First-principles data

LaLiO2 (P63/mmc) | HSE06 | cell volume per atom: 17.7 A^3/atom
plattnerite (lead dioxide) | LDA | cell volume per atom: 13.6 A^3/atom; vs experiment: volume 13.88 Å³/atom (diffraction)
cubic Ba-Pt-In compound BaPt$_{4}$In (#216) | HSE06 | cell volume per atom: 19.6 A^3/atom
SrAg2SnSi (I4mm) | PBEsol | cell volume per atom: 22.1 A^3/atom
Zr2Mo2CN (P2/m) | r²SCAN+D3(BJ) | cell volume per atom: 14.1 A^3/atom
hexagonal ordered GaTe$_{0.5}$S$_{0.5}$ (#186) | r²SCAN+D3(BJ) | cell volume per atom: 25.9 A^3/atom
YZnNS (R-3m) | rVV10 | cell volume per atom: 18.1 A^3/atom
trigonal Ga$_{3}$AlN$_{3}$Sb (#156) | SG4 | cell volume per atom: 14.6 A^3/atom
MgNi2P2 (Fmmm) | PBEsol | cell volume per atom: 13.0 A^3/atom
monoclinic ordered GaSb$_{0.25}$As$_{0.75}$ (#8) | r2SCAN | cell volume per atom: 24.2 A^3/atom
trigonal HfTi$_{3}$Si$_{2}$C$_{6}$ (#156), -0.75% (0001) biaxial strain | PBEsol | cell volume per atom: 12.3 A^3/atom
tetragonal La-Zn-In compound LaZn$_{3}$In (#107) | PBEsol | cell volume per atom: 20.6 A^3/atom
hexagonal ordered W$_{0.25}$Mo$_{0.75}$Se$_{2}$ (#187), -0.75% [11-20] uniaxial strain | rVV10 | cell volume per atom: 21.3 A^3/atom
cubic Sc-Au-Pt-Zn compound ScAuPtZn (#216) | LDA | cell volume per atom: 15.8 A^3/atom
rhombohedral CaZn$_{3}$SeTe$_{3}$ (#160), under 4 GPa pressure | LDA | cell volume per atom: 26.9 A^3/atom
orthorhombic Cs$_{2}$Rb$_{2}$TeHI (#44) | r2SCAN | cell volume per atom: 44.7 A^3/atom
hexagonal BaZnBO$_{3}$F (#174), +1% (11-20) biaxial strain | PBEsol | cell volume per atom: 13.6 A^3/atom; vs experiment: unstrained BaZnBO3F (P-6): volume 13.59 Å³/atom (diffraction)
Ni8N (Fm-3m) | MACE-MPA-0 (machine-learned potential) | cell volume per atom: 10.4 A^3/atom
orthorhombic ordered SnSb$_{0.5}$As$_{2.5}$ (#42) | PET-MAD-S 1.6 (machine-learned potential) | cell volume per atom: 24.1 A^3/atom
rhombohedral ordered MgSe$_{0.5}$Te$_{0.5}$ (#166), -1.6% (0001) biaxial strain | PBEsol | cell volume per atom: 22.4 A^3/atom
orthorhombic tantalum nickel silicide Ta$_{2}$NiSi$_{2}$ (#71) | HSE06 | cell volume per atom: 13.9 A^3/atom
monoclinic cadmium nitride CdN$_{6}$ (#5), -2.4% [100] uniaxial strain | r²SCAN+SOC | cell volume per atom: 14.1 A^3/atom
hexagonal Ta-Rh-Ru compound TaRhRu (#194) | MS-PBEl | cell volume per atom: 15.0 A^3/atom
hexagonal silver selenide Ag$_{5}$Se (#189) | MACE-MPA-0 (machine-learned potential) | cell volume per atom: 18.5 A^3/atom